Computed values

PET-OMat-S+D3(BJ) (machine-learned potential) predicts that an isolated sheet of SSb2SeTe in P2/m (3L) has a cleavage energy of 0.35 J/m2.

PBE gives the (110) surface plane of Co2SnV in Fm-3m (slab thickness = 4.3 Å) a work function of 4.54 eV.

PET-OMat-S (machine-learned potential) predicts that GeNiPtSi in P2_1/m has an energy of formation of -0.48 eV/atom.

PET-OMat-S (machine-learned potential) predicts that a neutral vacancy on the selenium sublattice (site 2 of 3) in ordered W0.5Mo0.5Se0.75Te1.25 in P3m1 (36-atom cell, chemical potentials of the pure elements) (remark: doubtful: it includes the strain energy of another functional's geometry) has a defect formation energy of 3.40 eV.

MACE-MPA-0 (machine-learned potential) predicts that a niobium atom occupying a tantalum lattice site in Si4TaTi3 in Pmmm (substitution level 1/4) has a substitution energy of -0.28 eV.

PBE+D3 gives a neutral Ga interstitial in zinc-blende GaAs in F-43m (54-atom cell, As-rich) (remark: doubtful: it includes the strain energy of another functional's geometry) a defect formation energy of 3.51 eV.

PBE gives ordered In0.25Ga0.75P0.5As0.5 in P1 (remark: doubtful: the cell isn't fully relaxed) a volume of 23.8 Å³/atom.

PBE gives Sb substituting for S (next to 1 Mg and 3 Zn) in Mg2Zn2S3Se in P3m1 (under +1.6% of biaxial strain in the (0001) plane (on the ordered crystal's own axes), 16.7% Sb) a calculated gap between filled and empty levels of 0.000 eV.

PBEsol gives Pd3Si2Ti2 in R3m a lattice constant a of 4.185 Å and a lattice constant c of 21.32 Å.

rev-vdW-DF2 predicts that Sb substituting for Se (site 3 of 5) in Pt3SSe5 in P3m1 (20% Sb) has a density of states within about 0.4 eV of the Fermi level of 0.308 states/eV per atom.

PBE+D3(BJ) predicts that a neutral P vacancy (next to 1 Ga and 3 In) in In2GaP2Sb in P3m1 (24-atom cell) (remark: doubtful: the moment doesn't fit the electron count, so bands are partly filled on this k-mesh) has a net spin moment of the cell of 0.725 μB and a largest spin moment on one atom of 0.155 μB.

r2SCAN gives neutral interstitial indium in AsIn in P3m1 (arsenic-rich, 36 atoms/cell) (remark: doubtful: it includes the strain energy of another functional's geometry) a defect formation energy of 3.05 eV.

PET-OMat-S (machine-learned potential) gives rocksalt CdS in Fm-3m a volume of 20.9 Å³/atom. In the lab, CdS (F-43m) shows a volume of 24.81 Å³/atom (diffraction).

PBEsol predicts that the (010) surface plane of NbW3 in Cmmm (slab thickness = 9.0 Å) has a mean distance to the nearest neighbour of 2.694 Å, a distance between the film's outermost nuclei of 6.806 Å and a shortest distance between two atoms of 2.660 Å.

optB88-vdW predicts that the (110) surface plane of Au in Im-3m (slab thickness = 11.5 Å) has a work function of 5.20 eV. When Au (fcc, Fm-3m) is measured, the work function is 5.2 eV (single crystal, (110) face).

r2SCAN gives a gallium atom occupying a tin lattice site (next to 3 Ge and 1 Si) in GeSiSn in P3m1 (doped with 25% gallium) a density of states within about 0.4 eV of the Fermi level of 0.174 states/eV per atom.

BLYP gives ordered ZrMo0.5W1.5N3 in Cm (remark: doubtful: it includes the strain energy of another functional's geometry) an energy of formation of -0.76 eV/atom.

PET-OMAD-S (machine-learned potential) gives a bismuth atom occupying a tantalum lattice site in N3TaW2 in R32 ((0001)-oriented, in-plane biaxial strain of +2%, 1 of 4 sites doped) a substitution energy of 6.31 eV.

PBEsol+D3 predicts that Sn substituting for In (site 1 of 2) in InGa2N3 in P3m1 (1 in 6) (remark: doubtful: it includes the strain energy of another functional's geometry) has a substitution energy of 0.21 eV.

PET-MAD-S 1.6 (machine-learned potential) predicts that the (11-20) surface of InAlSbAs in P3m1 (6.6 Å film) has a surface energy of 0.57 J/m2.

r2SCAN+rVV10 predicts that an isolated sheet of S2Ta in R-3m (1L nanosheet) has a cleavage energy of 0.37 J/m2.

PBE gives a sheet of Y8Cl7F a mean distance to the nearest neighbour of 2.666 Å, a height between the outermost atoms of 6.371 Å, a lattice constant a of 7.472 Å, a mean distance from Cl to its 3 nearest neighbours of 2.787 Å and a mean distance from F to its 3 nearest neighbours of 2.323 Å.

PBE0@PBE predicts that chalcopyrite MgSiN2 in I-42d has a calculated widest gap near the Fermi level of 5.439 eV and a calculated gap between filled and empty levels of 5.439 eV. Experiment gives MgSiN2 (Pna21) a band gap of 5.6 eV (X-ray emission and absorption).

PBE predicts that neutral nitrogen at an interstitial site in BW2 in I4/mcm (biaxial ε∥ = -2% on (001), 24 atoms/cell) has a density of states within about 0.4 eV of the Fermi level of 0.521 states/eV per atom.